Calculated properties

crystal; space group; case; functional; remark; result; experiment
BaZrP2(11-20) slab; R-3m, #166; film thickness 3.9 Å; TM; -; electron affinity 2.7 eV; -
Co3Ag2PdSb6; R-3, #148; -; DFT (PBEsol); -; volume 19 Å³/atom; -
CrPd4Au4; I4/mmm, #139; -; HSEsol; not the ground state; "density of states within about 0.2 eV of the Fermi level 0.375 states/eV per atom; spin polarisation near the Fermi level 35.71 %; largest spin moment on one atom 3.843 μB"; -
ordered SrScAgTe1.5Se1.5; Amm2, #38; -; DFT (r2SCAN); -; volume 27 Å³/atom; -
RbZnP; P-6m2; -; r²SCAN+D3(BJ); -; volume 26 Å³/atom; -
WTiMo2S8; P3m1; neutral W-on-Mo antisite (site 2 of 2), 36-atom cell, from the pure elements; DFT (r2SCAN); doubtful: it includes the strain energy of another functional's geometry; defect formation energy 0.2 eV; -
Ti4Pd4Zn; I4/mmm, #139; neutral point defect V_Ti, 27-atom supercell, elemental reference states; optB88-vdW; doubtful: it includes the strain energy of another functional's geometry; defect formation energy 1.7 eV; -
YNiGa; Pnma, #62; neutral point defect V_Ga, periodic cell with 24 atoms; DFT (r2SCAN); -; density of states within about 0.4 eV of the Fermi level 0.669 states/eV per atom; -
InGa2As3; P-4m2; neutral Ga-on-As antisite (site 2 of 3), 24-atom cell, from the pure elements; hybrid DFT (HSE06); doubtful: it includes the strain energy of another functional's geometry; defect formation energy 2.3 eV; -
PdSeO3; C2/m; -; rVV10; -; computed band gap 0.8 eV; PdSeO3 (P21/m): optical gap = 2.71 eV (nanostructure, 2 layers, UV-vis absorption)
tetragonal LaVO4; -; point defect Li_V, 1/6 substitution; hybrid DFT (HSE06); doubtful; computed widest gap near the Fermi level 2.338 eV; LaVO4 (P21/c): optical gap = 3.4 eV (roughly, from a Tauc plot that assumes an indirect gap, at room temperature, by diffuse reflectance, on a polycrystal)
In2O3; P6_3/mmc, #194; -; DFT (PBEsol); -; computed band gap 0.7 eV; In2O3 (cubic bixbyite, Ia-3): band gap = 2.9 eV (indirect)
Nb4InSiC2; P-6m2, #187; neutral point defect V_In, periodic cell with 32 atoms; HISS; -; density of states within about 0.4 eV of the Fermi level 0.341 states/eV per atom; -
ordered PtSn0.5Ge0.5Se; P2_1, #4; -; DFT (PBEsol); -; energy of mixing from PtSnSe and PtGeSe in the Pca21 structure 20.06 meV/atom; -
SnHgS2(100) slab; P-1, #2; film thickness 7.5 Å; DFT (r2SCAN); -; density of states within about 0.2 eV of the Fermi level 0.263 states/eV per atom; -
ZrMoSi(010) slab; Pnma, #62; film thickness 3.5 Å; PET-OMat-S (machine-learned potential); -; surface energy 2.3 J/m2; -
Fe3Ni4Al; C2/m, #12; point defect Cu_Al, 1/4 substitution; DFT (PBEsol); -; substitution energy 1.3 eV; -
MgHf2Ni2; -; (100)-oriented film, thickness: approx. 7 Å, indexing: ordered cell, substitution: Ti for outermost Hf; DFT (r2SCAN); -; "density of states within about 0.2 eV of the Fermi level 0.740 states/eV per atom; spin polarisation near the Fermi level 35.23 %; largest spin moment on one atom 0.635 μB"; -
Mg6TiO8; Fm-3m; Sb substituting for Mg, 1 in 24; DFT (LDA); doubtful; net spin moment of the cell 0.999 μB; -
GeSb2Te4; R3m; Mg substituting for Ge, 25% Mg; hybrid DFT (HSE06); -; "computed widest gap near the Fermi level 0.382 eV; computed gap between filled and empty levels 0.382 eV"; -
V5S4; I4/m, #87; -; hybrid DFT (HSE06); -; density of states within about 0.2 eV of the Fermi level 0.394 states/eV per atom; -
elpasolite Rb2NaCuF6; -; point defect Au_Cu, 1/4 substitution; hybrid DFT (HSE06); -; "computed widest gap near the Fermi level 3.498 eV; computed gap between filled and empty levels 2.035 eV; net spin moment of the cell 4 μB; largest spin moment on one atom 1.208 μB"; -
ordered Zr0.75Ti0.25Rh; P4/mmm, #123; point defect Hf_Zr (12-fold site), 1/12 substitution; HSE12s; -; density of states within about 0.4 eV of the Fermi level 0.675 states/eV per atom; -
ordered SrTe0.75S0.25; Pm-3m, #221; -; PBEsol+D3(BJ); -; mean electron mass 0.33 m_e; -